PET-OMat-S (machine-learned potential) run on Zn5Hg3S8 in P3m1 finished: V/N = 22.6 A^3/atom
PET-OMat-S (machine-learned potential) run on SbTe4 in P4/mcc finished: V/N = 34.1 A^3/atom
PBEsol run on AlGa7N8 in P3m1, (0001) plane strained biaxially by +2%, remaining dimensions unchanged finished: mean nearest-neighbour distance = 1.961 Å, shortest Al nearest-neighbour distance = 1.909 Å, maximum distance from Al to its first-shell neighbors = 1.950 Å
r2SCAN run on ZrSnGeSi3N8 in R3m, -1.2% uniaxial strain along [0001] finished: m_e* = 0.25 m₀
r2SCAN run on Sn3HfO8 in Cmmm, external pressure of 1.5 GPa finished: V/N = 10.8 A^3/atom
PBEsol run on CsCl-type RhMn finished: a = 2.988 Å, density = 9.828 g/cm3, mean nearest-neighbour distance = 2.587 Å [observed: a = 3.044 Å]
PBEsol run on ZrRbBr3 in P63/mmc, +3% [1-100]/[11-20] shear strain finished: mean nearest-neighbour distance = 2.919 Å, shortest Br nearest-neighbour distance = 2.757 Å, maximum distance from Br to its first-shell neighbors = 2.772 Å
HSE06 run on Cd3SSeTe in P3m1 finished: computed lowest direct bandgap = 0.558 eV
r2SCAN+D3(BJ) run on ZnHgAsI in P3m1 (remark: doubtful: it includes the strain energy of another functional's geometry) finished: formation enthalpy = -0.32 eV atom⁻¹
LDA run on AlB3N3As in P3m1 finished: average DOS within approximately ±0.2 eV of the Fermi level = 0.108 states/eV per atom
r2SCAN run on Zn3MgO4 in Pmm2, +0.8% [100] uniaxial strain finished: total energy per atom referenced to zero strain = 0.245 meV per atom, uniaxial normal stress (compression negative) = 0.902 GPa
PBE run on HfTa in Cmmm, on the lattice of HfZr finished: mean nearest-neighbour distance = 3.099 Å, average distance from the Ta site to its 10 nearest neighbors = 3.123 Å